First-principles data

| Crystal | Symmetry | System | Theory | Remark | Result | experiment |
|---|---|---|---|---|---|---|
| ZrW2TiSi4 | #25 | - | PET-OMat-S (machine-learned potential) | - | shear modulus (Hill average) 48.89 GPa; Young's modulus (Hill average) 132.8 GPa; Poisson's ratio (Hill average) 0.358; longitudinal speed of sound in a polycrystal 5.220 km/s; transverse speed of sound in a polycrystal 2.451 km/s; elastic Debye temperature 327.4 K | - |
| ZrHfO4 | #65 | - | DFT (PBEsol) | - | static dielectric constant 30.3 | Hf0.5Zr0.5O2 (ferroelectric orthorhombic, Pca21): static permittivity = 40 (film, 10 nm, C-V measurement) |
| CoCl2 | P-3m1 | on the lattice of CoBr2 | r2SCAN+rVV10 | without LO-TO splitting | highest zone-center phonon 233 cm⁻¹ | - |
| PdNi7 | #47 | -0.75% biaxial strain in the (001) plane | DFT (PBE) | - | lattice constant a 2.540 Å; lattice constant b 3.489 Å; lattice constant c 10.30 Å; density 9.410 g/cm³; mean distance to the nearest neighbour 2.480 Å; shortest distance from Ni to its first shell of neighbours 2.466 Å | - |
| wurtzite magnesium selenide | - | - | DFT (PBEsol) | - | lowest optical phonon at the zone centre (negative if imaginary) 53.71 cm⁻¹; mean electronic relative permittivity 4.725 | MgSe (rock salt, Fm-3m): electronic permittivity = 5.9 |
| MoRuSe2Te2 | #10 | at 2 GPa | rVV10 | - | density of states within about 0.2 eV of the Fermi level 0.435 states/eV per atom | - |
| LiF | Fm-3m | - | PBE0@PBE | - | calculated smallest direct gap 12.48 eV | band gap = 14.0 eV (rock-salt, approximate) |
| Ta4CN | P-3 | - | DFT (PBE) | - | density of states within about 0.4 eV of the Fermi level 0.324 states/eV per atom | - |
| Li2AgHF2 | P-3m1 | -1.5% biaxial strain in the (0001) plane | DFT (PBE) | - | calculated band gap 0.00 eV | - |
| Co3Ni3Cd2C2 | #99 | - | MACE-MPA-0 (machine-learned potential) | - | elastic Debye temperature 415.5 K | - |
| LaSc | #123 | -2% biaxial strain in the (001) plane | optB88-vdW | without LO-TO splitting | highest zone-center phonon 146 cm⁻¹ | - |
| TaSi2 | I4/mmm | - | DFT (PBEsol) | - | volume 14.4 Å³ per atom | TaSi2 (P6422): volume = 14.47 Å³/atom (diffraction) |
| Hf3Ti3CN5 | #10 | - | DFT (PBE) | - | formation energy -1.77 eV per atom | - |
| VRuO3 | #161 | - | DFT (PBE) | - | magnetic moment 0.20 μB per atom | - |
| CaMnAsBr | #25 | - | DFT (PBE) | not the ground state | density of states within about 0.2 eV of the Fermi level 0.231 states/eV per atom; mean Fermi velocity 2.858 10⁵ m/s; spin polarisation near the Fermi level -29.57 %; largest spin moment on one atom 4.259 μB | - |
| La2CrO6 | #121 | -1% biaxial strain in the (001) plane | DFT (PBE) | - | volume 15.9 Å³ per atom | unstrained La2CrO6 (C2/c): volume = 14.26 Å³/atom (diffraction) |
| half-Heusler HfPdSn | F-43m | - | DFT-LDA | - | hole mass (harmonic mean over directions) 0.499 m_e | - |
| HfTaCSn | Pmm2 | on the lattice of GeTaCSn | DFT (PBE) | - | density of states within about 0.2 eV of the Fermi level 0.953 states/eV per atom; mean Fermi velocity 2.579 10⁵ m/s | - |
| GaAl2Sb2As | #44 | - | MACE-MPA-0 (machine-learned potential) | - | bulk modulus 54 GPa | - |
| 2H-aluminum phosphide | - | - | DFT (PBE) | - | elastic Debye temperature 535.2 K | AlP (F-43m): Debye temperature = 687 K (300 K) |
| Ga5AlN6 | #146 | - | DFT (PBEsol) | - | volume 11.2 Å³ per atom | - |
| W2GeSi3 | I41md | -1% uniaxial strain along [001] | DFT-LDA | - | volume 13.5 Å³ per atom | - |
| ZrTiN2O | #8 | at 5 GPa | DFT (PBEsol) | - | hole mass (harmonic mean over directions) 0.842 m_e | - |
| Na4MgTe2Cl2 | I4/mmm | -1.5% uniaxial strain along [110] | SevenNet-l3i5 (machine-learned potential) | - | energy relative to the unstrained cell 0.532 meV/atom; uniaxial stress, positive in tension -0.434 GPa | - |